Q: What does PBE give for NbRu in R-3m?
A: The density of states N(E) averaged over approximately EF ± 0.2 eV is 1.250 states/eV per atom and the average vF is 4.290 10⁵ m/s.

Task: estimate the PBE result for Ti2Nb3N5 in R-3m, no. 166.
Answer: cell volume per atom 10.3 Å³/atom

Q: What does PBEsol give for Hf2Sn2S7Se in Cm (+2% biaxial strain in the (001) plane, other dimensions held)?
A: The mean nearest-neighbor separation is 2.550 Å, the shortest Se–neighbor distance in the first coordination shell is 2.675 Å and the maximum first-shell bond length around selenium is 2.723 Å.

Q: What does PBE+D3(BJ) give for ZrMo2ReS8 in P3m1?
A: The heat of formation is -0.93 eV atom⁻¹.

Task: estimate the r²SCAN result for CdGaS2Cl in P2/m.
Answer: CBM effective mass 0.23 m0

Q: What does SevenNet-l3i5 (machine-learned potential) give for Al5Co2MnPtNi in Pm, no. 6?
A: The Voigt–Reuss–Hill shear modulus is 53.89 GPa, the Young's modulus E in the Hill approximation is 147.1 GPa, the Voigt-Reuss-Hill Poisson ratio ν_VRH is 0.364, the longitudinal wave speed cL in a polycrystal is 5.838 km s⁻¹, the transverse wave speed cT in a polycrystalline solid is 2.697 km s⁻¹ and the ΘD (elastic) is 388.9 K.

Q: What does RPBE give for a 2D sheet of MoTe2?
A: The mean in-plane stiffness (2D Young's modulus) is 70.47 N/m.

Q: What does PET-OMAD-S (machine-learned potential) give for InGaPAs in P3m1 (at 2 GPa) (remark: without LO-TO splitting)?
A: The highest optical phonon frequency at Γ is 322 cm⁻¹.

Q: What does Stillinger-Weber (force field) give for Hg3Zn3S5Se in P3m1, no. 156 ((0001) in-plane biaxial strain of -1%)?
A: The cell volume per atom is 22.5 Å³/atom.

Task: estimate the PBE result for SrSi2 in P4132 (+2.25% biaxial strain in the (001) plane).
Answer: cell volume per atom 23.9 Å³/atom
As measured, unstrained SrSi2 (P4132) has a volume of 23.26 Å³/atom (diffraction).

Task: estimate the MACE-MPA-0 (machine-learned potential) result for SnGe2SiO8 in Imm2.
Answer: lowest optical phonon frequency at Γ (imaginary shown as negative) 130.4 cm⁻¹

Task: estimate the SevenNet-0 (machine-learned potential) result for FeNi3B4 in Cm, no. 8 ([010], [001] shear strain component = +0.75%).
Answer: E_strained − E_unstrained 0.110 meV/atom and shear component of the stress tensor 0.586 GPa

Q: What does r²SCAN+D3(BJ) give for SrBaTi2O6 in P4/mmm, no. 123 ((001) in-plane biaxial strain of +2%)?
A: The cell volume per atom is 12.6 Å³/atom.

Task: estimate the PBEsol result for Ca3BiPAs2 in P-6m2, no. 187.
Answer: density 3.453 g cm⁻³, mean nearest-neighbor separation 2.745 Å, a 4.910 Å, c 11.75 Å and mean first-shell distance ⟨R⟩ for the Ca site 2.811 Å

Task: estimate the PBEsol result for SiSn in I-4m2.
Answer: cell volume per atom 21.0 Å³/atom

Q: What does PBE give for wurtzite BeTe in P63mc, no. 186?
A: The lowest optical phonon frequency at Γ (imaginary shown as negative) is 67.81 cm⁻¹ and the mean electronic dielectric constant ε∞ is 7.361.
In the lab, BeTe (F-43m) shows an electronic permittivity of 6.9.